Simulation summary

compound & symmetry & system & method & remark & result & lab value \\
\hline
Na3H6TaO7 & R3, #146 & - & PBEsol & - & computed band-gap energy 4.12 eV & - \\
MnFe2 & I4/mmm, #139 & uniaxial strain ∥ [110]: -4.5%, transverse dimensions constant & PBEsol & doubtful & mean distance to the closest neighbouring atom 2.374 Å; shortest center-to-vertex distance in the Fe coordination polyhedron 2.374 Å; distance from iron to the furthest atom in its first coordination sphere 2.492 Å & - \\
Al4LuBaGe4 & P2/m, #10 & - & PBE & - & average Ba-site bond length (12 nearest neighbors) 3.410 Å & - \\
InScO3 & P63/mmc, #194 & - & HSEsol & - & computed band-gap energy 3.60 eV & - \\
cubic dititanium carbide & - & ε_biax = -0.8% in the (110) plane & LDA & - & density of states N(E) averaged over approximately EF ± 0.4 eV 0.532 states/eV per atom & - \\
GeSi2O6 & C222, #21 & +1.5% uniaxial strain parallel to [001] & PBE & - & computed band-gap energy 4.78 eV & - \\
AgCu4Al5 & C2/m & +2.4% uniaxial strain along [010] & PBE+D3(BJ) & - & density of states N(E) averaged over approximately EF ± 0.2 eV 0.216 states/eV per atom; E(ε) − E(0) 4.075 meV/atom; uniaxial stress (+ tensile, − compressive) 3.913 GPa & - \\
ordered Ta0.8Nb0.2C & R-3m, #166 & - & PBE & - & density of states N(E) averaged over approximately EF ± 0.2 eV 0.354 states/eV per atom & - \\
ordered Sn0.1Si0.4Ge0.5 & Imm2, #44 & - & PBEsol & - & volume 22.6 Å³ per atom & - \\
Al6P5N & P31m, #157 & ε_biax = +2.4% in the (0001) plane & PBEsol & - & strain component in the direction normal to (0001) -1.241 % & - \\
diantimony tetroxide & Fm-3m, #225 & - & PBE & - & volume 13.0 Å³ per atom & SbO2 (Pna21): volume 12.81 Å³/atom (diffraction) \\
zircon-type ZrSiO4 & - & -1.5% uniaxial strain parallel to [110] & r2SCAN & - & volume 10.9 Å³ per atom & unstrained ZrSiO4 (I41/amd): volume 10.91 Å³/atom (diffraction) \\
titanium(IV) chloride & C2/c, #15 & - & PBE+D3(BJ) & - & E_form -1.68 eV/atom & - \\
LiHNb2O6 & R3, #146 & - & HSE03 & - & computed band-gap energy 4.23 eV & - \\
TiO2 & P42/nmc & - & HSE06 & - & computed band-gap energy 4.04 eV & TiO2 (anatase, I41/amd): band gap 3.2 eV \\
V & Im-3m & - & PBEsol & - & bulk modulus B0 198 GPa & bulk modulus 161.9 GPa (bcc) \\